1. trigonal Pd₂Tl₃ (#164), -0.8% biaxial strain in the (10-10) plane: PBEsol lowest optical phonon at the zone centre (negative if imaginary) 59.97 cm⁻¹
2. rhombohedral In₆GaSb₂As₅ (#160): PBEsol volume 29 Å³/atom
3. tetragonal ordered CdS₀.₅Te₀.₂₅Se₀.₂₅ (#119): MACE-MPA-0 (machine-learned potential) highest zone-centre vibration of the computed cell 232.8 cm⁻¹
4. orthorhombic Ta₂W₃C₅ (#38): vdW-DF3-opt1 (remark: doubtful: it includes the strain energy of another functional's geometry) formation energy -0.2 eV/atom
5. tetragonal BeZn₂CdTe₄ (#111): PBEsol (remark: without LO-TO splitting) highest zone-center phonon frequency 418 cm-1
6. hexagonal Ca₃Mg₃Ga₂ (#189): PBEsol volume 26 Å³/atom
7. triclinic manganese(II) tungstate (MnWO₄) (#2), on the lattice of CuWO4: HSE06 lowest optical phonon at the zone centre (negative if imaginary) 90.41 cm⁻¹
8. tetragonal CaCu₂SiAs (#107): r²SCAN resistivity times mean free path, ρλ (along c) 21.79 10⁻¹⁶ Ω m²
9. monoclinic palladium diarsenide (PdAs₂) (#15): LDA volume 19 Å³/atom; vs lab value: PdAs2 (Pa-3): volume 17.81 Å³/atom (diffraction)
10. Ba3SiSe5 (I4/mcm): MACE-MPA-0 (machine-learned potential) volume 31 Å³/atom
11. monoclinic K₃PSe₃S (#8): HSE06 calculated smallest direct gap 3.386 eV
12. orthorhombic RbHgAuS₂ (#67): HSE06 volume 29 Å³/atom
13. cubic Au₄In₇Pd (#215): OFR2 density of states within about 0.4 eV of the Fermi level 0.408 states/eV per atom
14. BaCaGa4O8 (Imm2): r2SCAN+D3(BJ)-ATM mean electronic relative permittivity 3.317, long-wavelength refractive index (mean over directions) 1.821
15. Mg4SSe2Te (Pmm2): HISS volume 27 Å³/atom
16. rhombohedral CuGePTe (#160): MS2 density of states within about 0.2 eV of the Fermi level 0.301 states/eV per atom, mean Fermi velocity 4.265 10⁵ m/s